{"compound": "HfHgSe2", "space_group": "R-3m", "method": "SCAN", "V/N [Å³/atom]": 30.6}
{"compound": "Sc2GeS", "space_group": "I-42d", "method": "HSE06", "formation energy from the elements [eV atom⁻¹]": -0.99}
{"compound": "HfV2S6", "space_group": "P-31m", "method": "HSE06+D3(BJ)", "formation energy from the elements [eV atom⁻¹]": -1.32}
{"compound": "Al7As5InP3", "space_group": "R3m", "method": "PBEsol", "direction-averaged hole mass m_h (harmonic mean) [m_0]": 0.285}
{"compound": "CuS4SbTl2", "space_group": "I-42m", "method": "WC", "computed band gap [eV]": 0.00}
{"compound": "Al4As3In3P4", "space_group": "R3m", "method": "GFN1-xTB (tight binding)", "V/N [Å³/atom]": 23.6}
{"compound": "HMg2N", "space_group": "R-3m", "method": "r2SCAN", "length of lattice vector a [Å]": 3.168, "lattice constant c [Å]": 15.24, "ρ_calc [g/cm^3]": 2.393, "avg. NN distance r_NN [Å]": 2.165}
{"compound": "GaLaNi", "space_group": "P4/nmm", "method": "WC", "average DOS within approximately ±0.2 eV of the Fermi level [states/eV per atom]": 0.654}
{"compound": "Cs2Pb2I2Cl3Br", "space_group": "Amm2", "system": "+1.8% shear strain between [100] and [001]", "method": "PET-OMat-S (machine-learned potential)", "remark": "without LO-TO splitting", "highest-frequency Γ mode without LO–TO splitting [cm-1]": 205}
{"compound": "CsSe2Y", "space_group": "P-3m1", "method": "WC", "conduction-band effective mass [m_0]": 0.49}
{"compound": "Hg4MgSTe4", "space_group": "Imm2", "method": "r2SCAN", "length of lattice vector a [Å]": 4.551, "b [Å]": 4.574, "lattice constant c [Å]": 31.52, "ρ_calc [g/cm^3]": 6.929, "avg. NN distance r_NN [Å]": 2.741, "min. Hg–1NN distance [Å]": 2.655}
{"compound": "CsF6FrPb2", "space_group": "Fm-3m", "method": "WC", "computed band gap [eV]": 2.74}
{"compound": "Br3LiSn", "space_group": "P21/m", "method": "PBEsol", "softest optical mode frequency at q = 0 (negative if unstable) [cm-1]": 24.11, "⟨ε_∞⟩": 4.258, "long-wavelength refractive index n_∞ averaged over polarisation directions": 2.064}
{"compound": "AsCs2Mg2P", "space_group": "P4mm", "method": "PBEsol", "remark": "doubtful", "⟨ε_∞⟩": 7.088, "long-wavelength refractive index n_∞ averaged over polarisation directions": 2.662}
{"compound": "AuGa3Sr2", "space_group": "P-6m2", "method": "r2SCAN", "(ρλ)_c [10⁻¹⁶ Ω m²]": 14.54}
{"compound": "K3Ta2SbO9", "space_group": "P-3m1", "method": "r2SCAN", "remark": "doubtful: two programs disagree under PBEsol", "total (electronic + ionic) dielectric constant": 33.1}
{"compound": "AlGaN2", "space_group": "R-3m", "system": "at 6 gigapascals", "method": "PBEsol", "V/N [Å³/atom]": 8.6}
{"compound": "AgAlAuY", "space_group": "F-43m", "system": "keeping the YAuAgIn lattice", "method": "WC", "computed band gap [eV]": 0.00}
{"compound": "PbBrI", "space_group": "R-3m", "system": "-2% biaxial strain in the (0001) plane", "method": "HSE06+D3", "V/N [Å³/atom]": 39.8}
{"compound": "Cd3S3TeZn", "space_group": "Pm", "system": "-1% (010) biaxial strain", "method": "LDA", "computed minimum direct energy gap [eV]": 0.745}
{"compound": "Pt5Zn", "space_group": "Cmmm", "method": "BLYP", "average DOS within approximately ±0.2 eV of the Fermi level [states/eV per atom]": 0.992}
{"compound": "InBr", "space_group": "Fm-3m", "method": "PBEsol", "computed band gap [eV]": 0.80, "experiment": "InBr (Cmcm): band gap = 2.13 eV (single crystal, 2 K, wavelength-modulated absorption)"}
{"compound": "zinc-blende aluminum arsenide", "space_group": "F-43m", "system": "at 4.5 gigapascals", "method": "PBEsol", "computed band gap [eV]": 1.24, "experiment": "AlAs (F-43m) at ambient pressure: band gap = 2.2 eV (0 K)"}
{"compound": "Ga5B3N6As2", "space_group": "P3m1", "method": "HSEsol", "V/N [Å³/atom]": 11.4}